* Zr₄Co (Ibam, No. 72): DFT (r2SCAN) lattice constant a 5.969 Å, lattice constant b 13.01 Å, lattice constant c 5.314 Å, density 6.822 g/cm³, mean distance to the nearest neighbour 2.684 Å, shortest distance between two atoms 2.575 Å
* Hf₂Ti₅N₇ (R3̄m, No. 166): r²SCAN+rVV10 formation energy -1.98 eV/atom
* PdCoGe (P6̄2m, No. 189), neutral Co antisite on the Ge site (Co_Ge) (next to 3 Co, 2 Ge and 6 Pd), 27-atom supercell, elemental reference states: DFT (r2SCAN) (remark: not the ground state) formation energy 1.06 eV
* Ta2VW3 (P4/mmm): hybrid DFT (HSE06) (remark: doubtful: it includes the strain energy of another functional's geometry) formation energy -0.06 eV/atom
* Y₄PdCu₂Zn (R3̄m, No. 166): SevenNet-l3i5 (machine-learned potential) shear modulus (Hill average) 20.81 GPa, Young's modulus (Hill average) 56.78 GPa, elastic constant C11 96.38 GPa, elastic constant C12 55.81 GPa, elastic constant C13 55.52 GPa, elastic constant C33 100.1 GPa
* Y₂BiO₂ (I4/mmm, No. 139): TM density of states within about 0.4 eV of the Fermi level 0.123 states/eV per atom
* Mo₂Se₃Te (P2/m, No. 10), isolated sheet, thickness of 3 layers: HSE06+D3 calculated smallest direct gap 1.658 eV [observed: Mo2Se3Te (alloy, P63/mmc): optical gap 1.42 eV (1 layer, photoluminescence peak)]
* K₂CdSiTe₄ (I4̄2m, No. 121), (1 0 0) slab, 12.7-Å-thick slab: hybrid DFT (HSE06) mean distance to the nearest neighbour 2.832 Å, distance between the film's outermost nuclei 11.57 Å, shortest distance between two atoms 2.527 Å
* MgPt₅As (P4/mmm, No. 123), Li on the Mg site (Li_Mg), 1/4 substitution: DFT (r2SCAN) density of states within about 0.4 eV of the Fermi level 0.458 states/eV per atom
* Pt₆Pd₅Ga (Immm, No. 71), (0 0 1) slab, 17.5-Å-thick slab: DFT-PBEsol surface energy 2.06 J/m2
* Ir₅In₃ (Cmmm, No. 65), neutral Ir vacancy (V_Ir) (site 1 of 3), In-rich limit, 32-atom supercell: PET-OMat-S (machine-learned potential) formation energy 0.70 eV
* Ti₆TeSe (Pm3̄, No. 200): LDA+SOC density of states within about 0.4 eV of the Fermi level 1.373 states/eV per atom
* Ru7Ni3 (P-6m2), Pt substituting for Ru (site 4 of 4), 4.76% Pt: DFT-PBEsol density of states within about 0.4 eV of the Fermi level 1.132 states/eV per atom, spin polarisation near the Fermi level -17.99 %, net spin moment of the cell 3.687 μB, largest spin moment on one atom 0.577 μB
* Zr₂Rh₂InGa (Amm2, No. 38): DFT (r2SCAN) mean distance from In to its 3 nearest neighbours 2.599 Å
* SnSiGe₂ (Pm, No. 6), neutral Sn vacancy (V_Sn) (next to 3 Ge and 1 Sn), 32-atom host supercell: DFT (LDA) calculated gap between filled and empty levels 0.000 eV
* ZrRuI₆ (P31m, No. 157), Sc on the Zr site (Sc_Zr), 1/6 substitution: DD-r²SCANH (remark: doubtful) calculated widest gap near the Fermi level 1.376 eV
* Sc₄PtNi₂Au (R3̄m, No. 166), (101̄0) slab, 3.9-Å-thick slab: DFT (r2SCAN) density of states within about 0.2 eV of the Fermi level 0.837 states/eV per atom
* Li₂AgInCl₆ (R3, No. 146), neutral Li vacancy (V_Li) (site 1 of 2), 30-atom supercell, elemental reference states: MACE-MPA-0 (machine-learned potential) formation energy 3.38 eV
* TiIr₃ (P6₃/mmc, No. 194), (101̄0) slab, 9.5-Å-thick slab: r²SCAN+SOC work function 4.43 eV
* CdB₂GeO₆ (R3̄, No. 148), Be on the B site (Be_B), 1/8 substitution: hybrid DFT (HSE06) (remark: doubtful: it includes the strain energy of another functional's geometry) substitution energy 3.35 eV
* Ti₃Mn₈Al (P3m1, No. 156), Hf on the Ti site (Hf_Ti) (next to 3 Al, 12 Mn and 1 Ti), 1/9 substitution: r²SCAN+SOC (remark: doubtful: it includes the strain energy of another functional's geometry) substitution energy 0.18 eV
* Pb₅CdSe₃Te₃ (P1, No. 1), neutral Te antisite on the Pb site (Te_Pb) (next to 5 Se and 1 Te), 24-atom supercell, elemental reference states: DFT-PBEsol formation energy 1.52 eV
* Pb₃SSeTe (P2₁/m, No. 11), (0 1 0) slab, 8.7-Å-thick slab: WC electron affinity 3.52 eV
* Li₃SbNi₂O₆ (C2/m, No. 12): LDA+U magnetic moment 0.33 μB/atom